Computed values

Task: estimate the HSE06 result for monoclinic TiLa2O5 (No. 15).
Answer: volume 16.8 Å³ per atom
Measurements on TiLa2O5 (Pnma) find a volume of 15.46 Å³/atom (293 K, diffraction).

Task: estimate the HSE06+D3 result for monoclinic Al2K3SbTe3 (No. 5).
Answer: volume 33.3 Å³ per atom

Task: estimate the r²SCAN result for monoclinic Sn3Ba2O8 (No. 12).
Answer: volume 16.2 Å³ per atom

Q: What does r2SCAN+rVV10 give for cubic Bi3Ba4 (No. 220)?
A: The volume is 42.5 Å³ per atom.
As measured, Bi3Ba4 (I-43d) has a volume of 41.94 Å³/atom (diffraction).

Task: estimate the r2SCAN+rVV10 result for tetragonal tin(II) telluride (SnTe) (No. 87).
Answer: volume 33.9 Å³ per atom
Experiment gives SnTe (Fm-3m) a volume of 31.11 Å³/atom (diffraction).

Q: What does HSE06+D3 give for In2(NH2)S2F (C2/m)?
A: The volume is 14.7 Å³ per atom.

Task: estimate the r2SCAN+rVV10 result for tetragonal Co8La3K2Ge8 (No. 139).
Answer: volume 18.6 Å³ per atom

Q: What does r²SCAN give for GaNb3O6 (P6322)?
A: The volume is 11.4 Å³ per atom.

Q: What does r²SCAN give for orthorhombic ordered Cs0.5Li0.5BC7 (No. 38)?
A: The volume is 12.1 Å³ per atom.

Task: estimate the GGA-PBEsol result for tetragonal Ga5Co2LiK (No. 140).
Answer: volume 17.8 Å³ per atom

Task: estimate the r²SCAN result for hexagonal Pt6KSi4 (No. 191).
Answer: volume 18.4 Å³ per atom

Q: What does r²SCAN give for monoclinic Co2NiTe6 (No. 12)?
A: The volume is 22.4 Å³ per atom.

Q: What does r²SCAN give for tetragonal Al4Zn13Pt15 (No. 99)?
A: The volume is 14.2 Å³ per atom.

Task: estimate the r²SCAN result for Ba12Zr9Mo2O36 (R-3m).
Answer: volume 14.7 Å³ per atom

Task: estimate the r²SCAN result for tetragonal Pd2CaSi2 (No. 139).
Answer: volume 17.4 Å³ per atom

Q: What does r²SCAN give for orthorhombic Co2Fe3B2 (No. 65)?
A: The volume is 9.6 Å³ per atom.

Task: estimate the r²SCAN result for tetragonal AlZn2Ti (No. 123).
Answer: volume 14.8 Å³ per atom

Q: What does r2SCAN+rVV10 give for AlSiTe3 (P-31m)?
A: The volume is 29.3 Å³ per atom.

Task: estimate the r2SCAN+U result for CaYNiTaO6 (Pc).
Answer: volume 11.7 Å³ per atom

Task: estimate the r²SCAN result for tetragonal Ru2ThSi2 (No. 139).
Answer: volume 17.3 Å³ per atom

Task: estimate the HSE06 result for monoclinic ordered ZnSnAs0.5P1.5 (No. 5).
Answer: volume 23.4 Å³ per atom

Q: What does r2SCAN+rVV10 give for trigonal Sc24K13S40 (No. 156)?
A: The volume is 22.5 Å³ per atom.

Q: What does r²SCAN give for hexagonal GaV4C3 (No. 194)?
A: The volume is 10.3 Å³ per atom.

Q: What does r2SCAN+rVV10 give for monoclinic Mg3K4Rb2Si3Te6Se6 (No. 5)?
A: The volume is 34.0 Å³ per atom.

Q: What does r²SCAN give for tetragonal Ni3SiH (No. 127)?
A: The volume is 8.9 Å³ per atom.

Q: What does r²SCAN give for dolomite-type SrSnB2O6 (No. 148)?
A: The volume is 11.9 Å³ per atom.
As measured, it has a volume of 11.82 Å³/atom (diffraction).

Q: What does r²SCAN give for orthorhombic SmBS3 (No. 33)?
A: The volume is 19.9 Å³ per atom.
As measured, it has a volume of 19.53 Å³/atom (298 K, diffraction).

Task: estimate the r²SCAN result for orthorhombic BiSc3As (No. 62).
Answer: volume 23.1 Å³ per atom

Q: What does r²SCAN give for tetragonal silicon ditelluride (SiTe2) (No. 122)?
A: The volume is 68.9 Å³ per atom.

Task: estimate the r2SCAN+U result for Ag8Ru8O27 (P-4m2).
Answer: volume 12.1 Å³ per atom

Q: What does r²SCAN give for MoB2O6 (P2/c)?
A: The volume is 11.6 Å³ per atom.

Q: What does r²SCAN give for triclinic CdCu5Ba6Li5Ge4Si2S24 (No. 1)?
A: The volume is 22.8 Å³ per atom.